Task: estimate the r2SCAN+SOC result for the (010) surface of Mg4La2PtCu (Amm2) (4.3 Å film).
Answer: density of states N(E) averaged over approximately EF ± 0.2 eV 0.573 states/eV per atom

Q: What does hybrid DFT (HSE06) give for a gallium substitutional on germanium (Ga_Ge) (site 1 of 3) in Ni2Pt3Ti5Ge5 (C2) (substitution level 1/10)?
A: The substitution energy E_sub is 1.0 eV.

Task: estimate the DFT (PBEsol) result for Mn2CuS4 (Fd-3m).
Answer: elastic modulus C44 46.69 GPa, largest local spin magnetic moment μ_spin 2.362 μ_B and Poisson's ratio (Hill) 0.322

Task: estimate the hybrid DFT (HSE06) result for Ga2AgLa8 (C2/m) (remark: doubtful: it includes the strain energy of another functional's geometry).
Answer: heat of formation -0.3 eV per atom

Q: What does BEEF-vdW give for a tin substitutional on gallium (Sn_Ga) (next to 8 Ga and 4 Hf) in ordered Hf0.5Zr0.5Ga3 (P4/mmm) (substitution level 1/24) (remark: doubtful: it includes the strain energy of another functional's geometry)?
A: The substitution energy E_sub is 1.0 eV.

Task: estimate the DFT (r2SCAN) result for Zr4Ti4Cu3Ag (Cm).
Answer: mean nearest-neighbour (NN) distance of silver for a coordination number of 12 2.935 Å and mean nearest-neighbour (NN) distance of copper for a coordination number of 12 2.907 Å

Q: What does DFT (r2SCAN) give for the AlZnCuPd(110) surface (F-43m) (slab thickness = 4.2 Å)?
A: The surface energy σ is 1.3 J/m².

Q: What does r2SCAN-L give for In3CuPd2 (P4/mmm)?
A: The calculated band-gap energy is 0.0 eV.

Q: What does PET-OMat-S (machine-learned potential) give for neutral niobium on the molybdenum site (Nb_Mo) in Mo2Nb2TaSi10 (Fmmm) (45-atom supercell, referenced to the pure elements)?
A: The ΔEf is 0.1 eV.

Task: estimate the rVV10 result for a chlorine substitutional on tellurium (Cl_Te) (site 2 of 7) in ordered WS0.25Te1.75 (Cm) (substitution level 1/14).
Answer: substitution energy E_sub 0.1 eV

Q: What does hybrid DFT (HSE06) give for Ti10ON (P-1) (remark: doubtful: it includes the strain energy of another functional's geometry)?
A: The ΔE_mix vs. C2/c Ti5O and C2/c Ti5N is -3.647 meV/atom.

Q: What does hybrid DFT (HSE06) give for the (100) surface of SrCa4S5 (C2/m) (11.6 Å film)?
A: The calculated band-gap energy is 2.2 eV.

Q: What does DFT (LDA) give for Ir2SrSi2 (I4/mmm) (remark: doubtful: it includes the strain energy of another functional's geometry)?
A: The heat of formation is -0.9 eV per atom.

Q: What does SevenNet-0 (machine-learned potential) give for a tungsten substitutional on cadmium (W_Cd) in CdSe (Fm-3m) (substitution level 1/16)?
A: The substitution energy E_sub is 1.1 eV.

Q: What does hybrid DFT (HSE06) give for VHfF6 (Fm-3m)?
A: The unit cell dimension a is 8.159 Å.
Experiment gives VHfF6 (Fm-3m) a = 8.042 Å (diffraction).

Task: estimate the HISS result for a neutral In vacancy in NiAuIn4 (P4/mmm) (24-atom cell).
Answer: density of states N(E) averaged over approximately EF ± 0.4 eV 0.315 states/eV per atom

Task: estimate the hybrid DFT (HSE06) result for the HfGeO4(100) surface (P-42_1m) (slab thickness = 6.9 Å).
Answer: calculated band-gap energy 5.0 eV

Q: What does DFT (r2SCAN) give for AuPdSc2 (P4/mmm)?
A: The calculated band-gap energy is 0.0 eV.

Task: estimate the DFT (r2SCAN) result for Ag3CuSb4S8 (Pm).
Answer: average volume per atom 23 Å^3/atom

Q: What does DFT (r2SCAN) give for Zn4RhCo7B4 (P1)?
A: The calculated band-gap energy is 0.0 eV.

Task: estimate the DFT (PBEsol) result for the ZnNi2Mo(110) surface (P4/mmm) (slab thickness = 5.6 Å).
Answer: work function 4.6 eV

Q: What does DFT (PBEsol) give for a neutral Cd vacancy in hcp Cd (P63/mmc) (36-atom cell, from the pure elements) (remark: doubtful: it relaxed to a cell whose proportions differ from the given one's by over 8%)?
A: The ΔEf is 0.0 eV.
Measurements on Cd (P63/mmc) find a vacancy formation energy of 0.39 eV (positron annihilation angular correlation).

Q: What does hybrid DFT (HSE06) give for a vanadium substitutional on aluminum in chalcopyrite AlAgTe2 (substitution level 1/8)?
A: The substitution energy E_sub is 0.3 eV.

Q: What does r2SCAN+rVV10 give for FeRbO6I (P312) (remark: doubtful)?
A: The hole effective mass mh* harmonically averaged over directions is 3.551 m0.